monoclinic KO3Cl, +2.25% shear strain between [100] and [010] by r2SCAN0 => computed electronic band gap 8.23 eV; vs observed: unstrained KO3Cl (P21/m): band gap 8.0 eV (reflection and photoemission yield spectra)
Laves phase Bi2K by r²SCAN => ΔHf -0.33 eV per atom
monoclinic AlGa2BP4 in Pm, no. 6 by RPBE => computed minimum direct band gap 0.863 eV
high tridymite (SiO2), -2.4% uniaxial strain along [11-20] by LAK => computed minimum direct band gap 5.500 eV; vs observed: unstrained SiO2 (P42/mnm): optical gap 8.75 eV (single crystal, 290 K, optical absorption threshold)
trigonal Se in P3121, no. 152 by PBE+D3(BJ) => volume per atom 24.4 A^3/atom; vs observed: volume 26.10 Å³/atom (diffraction)
Sc2SnSiO7 in Cm by PBEsol => ΔHf -2.86 eV per atom
orthorhombic VHfB2 in Pmn21, no. 31 by PBEsol => calculated density 9.672 g/cm^3, avg. NN distance rNN 2.070 Å, cell length a 3.071 Å, lattice parameter b 6.078 Å, cell parameter along the c axis 4.619 Å, average of the 6 shortest interatomic distances from the V site 2.270 Å
B1 HfC by PET-OMat-S (machine-learned potential) (remark: without LO-TO splitting) => highest phonon wavenumber at q = 0 (without LO–TO splitting) 365 cm-1
rhombohedral Sn2ZnCdO6 in R3, no. 146, +3% biaxial strain in the (10-10) plane by HSE06@PBE => computed electronic band gap 2.69 eV
hexagonal ReMoTe4 in P-6m2, no. 187 by SCAN (remark: doubtful: it includes the strain energy of another functional's geometry) => ΔHf -0.02 eV per atom
cubic PbCsF3 in Pm-3m, no. 221, -1.5% biaxial strain in the (001) plane by rSCAN => computed electronic band gap 3.17 eV
trigonal ordered SnS1.75Se0.25 in P3m1, no. 156, +1.2% biaxial strain in the (0001) plane by PET-MAD-S 1.6+D3(BJ) (machine-learned potential) => volume per atom 23.6 A^3/atom